Simulation summary

MoO$_{3}$-II was studied in rev-vdW-DF2, where its a-axis length equals 3.902 angstrom, its unit-cell parameter b equals 3.703 angstrom, its c lattice constant equals 7.263 angstrom, its calculated density equals 4.682 g/cc, its ⟨d$_{NN}$⟩ equals 1.770 angstrom and its angle between the a and c axes of the conventional cell equals 103.4 °. In the lab, MoO3 (P21/m) shows a = 3.954, b = 3.687, c = 7.095 Å (on the paper's own axes). In the lab, MoO3 (molybdite, Pnma) shows a density of 4.71 g/cm³ (299 K, X-ray density).
Within DFT-PBEsol, fcc Ni is found to have an a-axis length of 3.467 angstrom, a calculated density of 9.351 g/cc and a ⟨d$_{NN}$⟩ of 2.452 angstrom. Experimentally, it has a = 3.524 Å (fcc, 298 K) and a density of 8.9 g/cm³ (fcc, 298 K).
MoS$_{3}$TeW [P3m1] (under biaxial strain of +1.5% in the (0001) plane) was studied in PBE+D3(BJ), where its a-axis length equals 3.283 angstrom, its c lattice constant equals 12.38 angstrom, its calculated density equals 7.235 g/cc, its ⟨d$_{NN}$⟩ equals 2.473 angstrom, its minimum first-shell distance around S equals 2.415 angstrom and its distance from S to its farthest first-shell neighbor equals 2.432 angstrom.
ordered Ge$_{0.25}$Si$_{0.75}$ [Pmn2$_{1}$] (under biaxial strain of -1.5% in the (001) plane) was studied in DFT-PBEsol, where its a-axis length equals 3.823 angstrom, its unit-cell parameter b equals 7.650 angstrom, its c lattice constant equals 5.542 angstrom, its calculated density equals 3.215 g/cc, its ⟨d$_{NN}$⟩ equals 2.347 angstrom and its minimum first-shell distance around Ge equals 2.376 angstrom.
Within DFT (r2SCAN), GeSi$_{3}$Ti$_{2}$V$_{2}$ [Pm] (uniaxially strained by -2% along [010]) is found to have an a-axis length of 4.920 angstrom, a unit-cell parameter b of 3.568 angstrom, a c lattice constant of 6.430 angstrom, a calculated density of 5.217 g/cc, a ⟨d$_{NN}$⟩ of 2.445 angstrom and a minimum first-shell distance around Si of 2.342 angstrom.
Within PBE+U, CsF$_{6}$FeSc [Imma] is found to have an a-axis length of 7.512 angstrom, a unit-cell parameter b of 7.812 angstrom and a c lattice constant of 10.99 angstrom.
Within DFT-PBEsol, a sheet of Sn2SSe is found to have an a-axis length of 4.160 angstrom, a ⟨d$_{NN}$⟩ of 2.618 angstrom and a z$_{max}$ − z$_{min}$ of the atomic positions of 2.732 angstrom.
Within DFT (LDA), GaLa$_{2}$O$_{6}$Sc [P4/mmm] is found to have an a-axis length of 3.933 angstrom, a c lattice constant of 7.748 angstrom, a calculated density of 6.768 g/cc, a ⟨d$_{NN}$⟩ of 2.089 angstrom, a minimum first-shell distance around O of 1.867 angstrom and a distance from O to its farthest first-shell neighbor of 2.007 angstrom.
Within DFT-PBE, ordered Sc$_{0.75}$In$_{0.25}$N [C2/m] (under biaxial strain of +2.25% in the (001) plane) is found to have an a-axis length of 10.92 angstrom, a unit-cell parameter b of 3.312 angstrom, a c lattice constant of 5.530 angstrom, a calculated density of 5.168 g/cc, a ⟨d$_{NN}$⟩ of 2.238 angstrom and a minimum first-shell distance around N of 2.207 angstrom.
Within DFT-PBEsol, SiO2 [P6522] is found to have an a-axis length of 7.333 angstrom, a c lattice constant of 7.048 angstrom, a calculated density of 1.824 g/cc, a ⟨d$_{NN}$⟩ of 1.611 angstrom, a minimum first-shell distance around O of 1.611 angstrom and a distance from O to its farthest first-shell neighbor of 1.611 angstrom. Experimentally, SiO2 (crystalline silica) has a density of 2.66 g/cm³.
Within DFT (r2SCAN), NbO$_{4}$V [Cmmm] is found to have an a-axis length of 6.507 angstrom, a unit-cell parameter b of 6.603 angstrom, a c lattice constant of 3.081 angstrom, a calculated density of 5.213 g/cc, a ⟨d$_{NN}$⟩ of 1.984 angstrom and a minimum first-shell distance around Nb of 1.961 angstrom.
Within DFT-PBEsol, GeSb2Se4 [I-4m2] (at 4 GPa) is found to have an a-axis length of 5.546 angstrom, a c lattice constant of 10.88 angstrom, a calculated density of 6.274 g/cc, a ⟨d$_{NN}$⟩ of 2.728 angstrom, a minimum first-shell distance around Sb of 2.773 angstrom and a distance from Sb to its farthest first-shell neighbor of 2.846 angstrom.
Within DFT (r2SCAN), MoAlB MAB phase [Cmcm] (at 5 GPa) is found to have an a-axis length of 3.184 angstrom, a unit-cell parameter b of 13.86 angstrom, a c lattice constant of 3.080 angstrom, a calculated density of 6.538 g/cc, a ⟨d$_{NN}$⟩ of 2.145 angstrom and a minimum first-shell distance around Al of 2.290 angstrom. When MoAlB (Cmcm) is measured, a = 3.212, b = 13.985, c = 3.102 Å (diffraction, on the paper's own axes). When MoAlB (Cmcm) at ambient pressure is measured, the density is 6.373 g/cm³.
CuGaO$_{2}$ [R3m] (under biaxial strain of -1.5% in the (0001) plane) was studied in DFT-PBEsol, where its a-axis length equals 3.198 angstrom, its c lattice constant equals 15.91 angstrom, its calculated density equals 5.843 g/cc, its ⟨d$_{NN}$⟩ equals 1.891 angstrom, its minimum first-shell distance around Cu equals 1.956 angstrom and its distance from Cu to its farthest first-shell neighbor equals 1.956 angstrom. Experiment gives unstrained CuGaO2 (R-3m) a density of 6.034 g/cm³ (X-ray).
Hf$_{3}$N$_{4}$O$_{6}$Ti$_{3}$ [Cm] was studied in DFT (r2SCAN), where its a-axis length equals 10.09 angstrom, its unit-cell parameter b equals 3.917 angstrom, its c lattice constant equals 10.24 angstrom, its calculated density equals 6.820 g/cc, its ⟨d$_{NN}$⟩ equals 1.977 angstrom and its angle between the a and c axes of the conventional cell equals 90.39 °.
Within DFT-PBE, Hg$_{2}$La [P6/mmm] (under biaxial strain of -1% in the (0001) plane) is found to have an a-axis length of 5.034 angstrom, a c lattice constant of 3.665 angstrom, a calculated density of 11.15 g/cc, a ⟨d$_{NN}$⟩ of 3.083 angstrom, a minimum first-shell distance around La of 3.436 angstrom and a distance from La to its farthest first-shell neighbor of 3.665 angstrom. Experiment gives unstrained Hg2La (P6/mmm) a = 4.958, c = 3.64 Å (diffraction).
ordered In$_{0.625}$Ga$_{0.375}$Te [C2] (under biaxial strain of +0.8% in the (100) plane) was studied in DFT-PBEsol, where its a-axis length equals 11.53 angstrom, its unit-cell parameter b equals 7.016 angstrom, its c lattice constant equals 11.76 angstrom, its calculated density equals 6.303 g/cc, its ⟨d$_{NN}$⟩ equals 2.810 angstrom and its minimum first-shell distance around In equals 2.811 angstrom.
Within rev-vdW-DF2, TiGeO4 [P-4m2] is found to have an a-axis length of 3.314 angstrom, a c lattice constant of 5.426 angstrom, a calculated density of 5.141 g/cc and a ⟨d$_{NN}$⟩ of 1.861 angstrom.
Within DFT (r2SCAN), Co$_{4}$GeNi [P$\bar{6}$m2] (pressurized to 7.5 GPa) is found to have an a-axis length of 3.944 angstrom, a c lattice constant of 4.851 angstrom, a calculated density of 9.329 g/cc, a ⟨d$_{NN}$⟩ of 2.301 angstrom, a minimum first-shell distance around Co of 2.277 angstrom and a distance from Co to its farthest first-shell neighbor of 2.598 angstrom.
AgCuNi [I4mm] (pressurized to 3 GPa) was studied in DFT (r2SCAN), where its a-axis length equals 2.717 angstrom, its c lattice constant equals 10.39 angstrom, its calculated density equals 9.966 g/cc and its ⟨d$_{NN}$⟩ equals 2.501 angstrom.
Within DFT-PBEsol, willemite-II N$_{4}$Si$_{3}$ (pressurized to 6 GPa) is found to have an a-axis length of 6.409 angstrom, a calculated density of 3.539 g/cc, a ⟨d$_{NN}$⟩ of 1.736 angstrom, a minimum first-shell distance around N of 1.736 angstrom, a distance from N to its farthest first-shell neighbor of 1.736 angstrom and a volumetric strain of -2.193 %. Experiment gives N4Si3 (amorphous) at ambient pressure a density of 3.1 g/cm³.
CdCoCu$_{4}$Sm [R$\bar{3}$m] was studied in DFT-PBE, where its a-axis length equals 5.009 angstrom and its c lattice constant equals 30.40 angstrom.
Ba2CaWS6 [I4/m] (-2% biaxial strain in the (001) plane) was studied in DFT-PBEsol, where its a-axis length equals 6.741 angstrom, its c lattice constant equals 10.40 angstrom, its calculated density equals 4.858 g/cc, its ⟨d$_{NN}$⟩ equals 2.539 angstrom, its minimum first-shell distance around S equals 2.337 angstrom and its distance from S to its farthest first-shell neighbor equals 2.431 angstrom.
Within r²SCAN+rVV10, C$_{9}$Si$_{7}$ [Pmm2] (pressurized to 1.5 GPa) is found to have an a-axis length of 6.120 angstrom, a unit-cell parameter b of 6.277 angstrom, a c lattice constant of 5.328 angstrom, a calculated density of 2.472 g/cc, a ⟨d$_{NN}$⟩ of 1.682 angstrom and a minimum first-shell distance around C of 1.503 angstrom.